DFT results

Fe5Ir in Cmmm | r2SCAN | lattice parameter a: 4.120 Å | b: 8.765 Å | lattice parameter c: 4.106 Å | crystallographic density D$_{x}$: 10.56 g/cm³ | nearest-neighbor distance averaged over all atoms: 2.506 Å
Sc2Ti2BiSb in I4mm | r2SCAN | lattice parameter a: 4.075 Å | lattice parameter c: 15.55 Å | crystallographic density D$_{x}$: 6.641 g/cm³ | nearest-neighbor distance averaged over all atoms: 2.912 Å
monoclinic Mg$_{2}$ScPd$_{2}$ in C2/m, No. 12, +1.6% uniaxial strain along [001] | PBEsol | lattice parameter a: 7.953 Å | b: 4.487 Å | lattice parameter c: 5.572 Å | crystallographic density D$_{x}$: 5.898 g/cm³ | nearest-neighbor distance averaged over all atoms: 2.731 Å | shortest center-to-vertex distance in the Mg coordination polyhedron: 2.715 Å
rhombohedral Ba$_{2}$NF in R-3m, No. 166 | r2SCAN | lattice parameter a: 3.994 Å | lattice parameter c: 19.92 Å | crystallographic density D$_{x}$: 5.569 g/cm³ | nearest-neighbor distance averaged over all atoms: 2.799 Å | shortest center-to-vertex distance in the N coordination polyhedron: 2.753 Å | longest N–neighbour distance in the first coordination sphere: 2.753 Å
kotulskite (PdTe) in P6$_{3}$/mmc, No. 194 | r2SCAN | lattice parameter a: 4.184 Å | lattice parameter c: 5.736 Å | crystallographic density D$_{x}$: 8.938 g/cm³ | nearest-neighbor distance averaged over all atoms: 2.809 Å | shortest center-to-vertex distance in the Te coordination polyhedron: 2.809 Å | longest Te–neighbour distance in the first coordination sphere: 2.809 Å; vs experimental value: a = 4.152, c = 5.671 Å (NiAs-type hexagonal, powder X-ray diffraction), density = 9.18 g/cm³ (kotulskite, nickeline type)
trigonal Ca$_{3}$Cu$_{2}$Zn$_{2}$P$_{4}$ in P-3m1, No. 164, -4.5% uniaxial strain along [0001] | r2SCAN | lattice parameter a: 4.046 Å | lattice parameter c: 14.02 Å | crystallographic density D$_{x}$: 4.195 g/cm³ | nearest-neighbor distance averaged over all atoms: 2.530 Å | shortest center-to-vertex distance in the Zn coordination polyhedron: 2.431 Å | longest Zn–neighbour distance in the first coordination sphere: 2.463 Å; vs experimental value: unstrained Ca3Cu2Zn2P4 (P-3m1): a = 4.034, c = 14.604 Å (diffraction)
trigonal Cs$_{2}$La$_{2}$SSe$_{3}$ in P3m1, No. 156, +1.5% biaxial strain in the (0001) plane | r2SCAN | lattice parameter a: 4.509 Å | lattice parameter c: 16.43 Å | crystallographic density D$_{x}$: 4.665 g/cm³ | nearest-neighbor distance averaged over all atoms: 3.176 Å | shortest center-to-vertex distance in the La coordination polyhedron: 2.968 Å | longest La–neighbour distance in the first coordination sphere: 3.058 Å
monoclinic Zr$_{2}$GaO in Cm, No. 8 | r2SCAN | lattice parameter a: 5.471 Å | b: 3.160 Å | crystallographic density D$_{x}$: 7.005 g/cm³ | nearest-neighbor distance averaged over all atoms: 2.459 Å | average bond length from Zr to its 3 closest atoms: 2.319 Å